Calculated properties

## W2MoSi6 (C222, orthorhombic)
WC results
remark: doubtful: it includes the strain energy of another functional's geometry
formation energy: -0.40 eV per atom

## In6AsP2Sb3 (P31m, trigonal), (10-10) slab, film thickness 20.1 Å
DFT (PBE) results
E_vac − E_CBM: 4.39 eV

## aluminium nitride (AlN), neutral vacant N site, supercell size: 36 atoms, chemical potential limit: Al-rich
PET-OMat-S (machine-learned potential) results
energy of formation: 1.62 eV

## stishovite (SiO2) (P42/mnm), (001) surface, 5.4 Å film
DFT (PBEsol) results
E_vac − E_CBM: 3.67 eV
experimental value: SiO2 (amorphous): electron affinity = 0.9 eV (298 K)

## InGaAlAs3 (Imm2), (010) surface, 6.2 Å film
PBE0@PBE results
computed electronic band gap: 1.58 eV

## Se3S5 (Cm)
rev-vdW-DF2 results
density of states N(E) averaged over approximately EF ± 0.4 eV: 0.467 states/eV per atom

## palladium (Pd), (111) slab, film thickness 15.7 Å
optB86b-vdW results
density of states N(E) averaged over approximately EF ± 0.2 eV: 2.148 states/eV per atom

## NbW2 (Fmmm, orthorhombic), (010) slab, film thickness 4.5 Å
DFT (PBE) results
mean distance to the closest neighbouring atom: 2.638 Å
slab thickness between the outermost nuclei: 2.344 Å
minimum interatomic distance: 2.562 Å

## Y3NbO7 (Cmcm, orthorhombic)
DFT (PBE) results
mh* (harmonic average over directions): 2.051 m_0

## cassiterite (tin(IV) oxide), (100) slab, film thickness 4.8 Å
DFT (PBEsol) results
surface formation energy: 1.27 J/m2

## Ti8Mn4BeOs3 (Pm-3m, cubic)
DFT (PBE) results
computed electronic band gap: 0.00 eV

## VNbO4 (P-421m, tetragonal), (100) slab, film thickness 4.7 Å
DFT (PBE) results
total magnetic moment per atom: 0.33 μB per atom

## ScNbSi4 (I4/mmm)
DFT (PBEsol) results
cell length a: 5.092 Å
c-axis lattice parameter: 7.926 Å

## SnGe3Si8 (P1, triclinic)
DFT (PBEsol) results
average distance from Sn to its 4 nearest neighbors: 2.566 Å

## ordered Ge0.25Si0.75O2 (Cmmm, orthorhombic), neutral vacant O site (site 3 of 3), 24-atom supercell
DFT (PBE) results
average outward movement of the atoms coordinating the defect site: -0.023 Å
maximum displacement of a host atom from its unrelaxed position: 0.092 Å

## MgHf2Zr (Pmm2, orthorhombic), neutral vacant Hf site (site 3 of 4), 24-atom simulation cell, with respect to the elemental phases
SevenNet-l3i5 (machine-learned potential) results
energy of formation: 1.90 eV

## ordered Mg0.5Zn0.5O (R3m, rhombohedral)
mBJ results
computed maximum gap around the Fermi energy: 3.374 eV
computed highest occupied to lowest unoccupied eigenvalue gap: 3.374 eV
experimental value: Mg0.5Zn0.5O (alloy, P63mc): band gap = 4.5 eV (film)

## ordered GeS0.25Te0.75 (Pm, monoclinic)
DFT (r2SCAN) results
remark: doubtful: the result may owe much to the strain of another method's geometry
computed highest occupied to lowest unoccupied eigenvalue gap: 0.145 eV

## SnHfGe2 (R3m, rhombohedral), (11-20) slab, film thickness 4.3 Å
DFT (PBE) results
remark: doubtful: the cells may differ in a second way, such as a distortion that only some of them made, so their differences needn't come from the stated change
mean distance to the closest neighbouring atom: 2.739 Å
slab thickness between the outermost nuclei: 2.614 Å
minimum interatomic distance: 2.668 Å

## TiMoP2 (Imm2), (010) surface, 4.9 Å film
DFT (PBEsol) results
surface formation energy: 2.75 J/m2

## Sn2Ge6S3Se5 (Pm), sheet, 1 layer
DFT (LDA) results
remark: doubtful
cleavage energy: 0.42 J/m2

## Cd2SSe (Pmc21), (010) surface, 21.9 Å film
DFT (PBEsol) results
surface formation energy: 0.32 J/m2

## LuSc2N3 (P-3m1), (10-10) surface, 8.4 Å film
DFT (PBEsol) results
workfunction: 3.67 eV

## gallium monoselenide (GaSe) (P-6m2, hexagonal), two-dimensional structure, 3L
DFT (LDA) results
E_vac − E_CBM: 4.47 eV
experimental value: GaSe (phase not stated): electron affinity = 3.35 eV

## ordered Hf0.5Ti0.5Nb2MnP2 (Pm, monoclinic)
r2SCAN+rVV10 results
remark: doubtful: it includes the strain energy of another functional's geometry
formation energy: -0.88 eV per atom

## ordered W0.5Mo0.5Se0.5Te1.5 (P3m1, trigonal), neutral interstitial Li atom, 24-atom supercell
hybrid DFT (HSE06) results
computed maximum gap around the Fermi energy: 0.685 eV
computed highest occupied to lowest unoccupied eigenvalue gap: 0.000 eV
M_tot per cell: 1 μB
maximum spin magnetic moment on a single atom: 0.462 μB

## Pb2SnCd2S5 (R3m, rhombohedral)
MACE-MPA-0 (machine-learned potential) results
volume per atom: 23.9 A^3/atom

## HInO2 (Pmn21, orthorhombic), neutral interstitial F atom, 32-atom supercell
HSE06+D3(BJ) results
computed maximum gap around the Fermi energy: 1.683 eV
computed highest occupied to lowest unoccupied eigenvalue gap: 1.669 eV
M_tot per cell: 1 μB
maximum spin magnetic moment on a single atom: 0.337 μB
experimental value: HInO2 (Pmn21): optical gap = 3.7 eV (at an unstated temperature, by diffuse reflectance, on a powder)

## tolbachite (copper dichloride)
r2SCAN+D3(BJ) results
remark: doubtful: a missing or small moment may come from starting with too little spin, or none
average interlayer spacing: 5.594 Å

## HfZr4C2N3 (Cm, monoclinic), B substituting for C (next to 3 Hf and 3 Zr), 1/6 substitution
DFT (PBE) results
cell length a: 5.694 Å
unit cell dimension b: 3.288 Å
c-axis lattice parameter: 13.52 Å
average nearest-neighbor distance at the 6-coordinate dopant site: 2.336 Å
ΔV_atom/V_atom: 0.760 %

## dibismuth tritelluride (Bi2Te3) (R-3m, rhombohedral), two-dimensional structure, 3L
PBE+D3(BJ) results
VBM depth below vacuum: 4.89 eV
experimental value: Bi2Te3 (R-3m): ionisation energy = 5.3 eV (photoemission threshold)

## nickel (Ni)
revPBE results
density of states N(E) averaged over approximately EF ± 0.4 eV: 1.571 states/eV per atom
spin polarization P close to the Fermi level: -69.23 %
maximum spin magnetic moment on a single atom: 0.624 μB
direction-averaged Drude plasma frequency: 6.871 eV
ρ × λ (directional average): 4.280 10⁻¹⁶ Ω m²
experimental value: ordered moment = 0.6 μB (fcc, for Ni, 0 K, neutron diffraction), plasma energy = 4.88 eV (Drude fit by eye to infrared optical constants); Ni (Fm-3m): product of resistivity and mean free path = 18.3 10⁻¹⁶ Ω m² (film, 295 K, by Fuchs' model, Fuchs-Sondheimer fit of resistivity against thickness)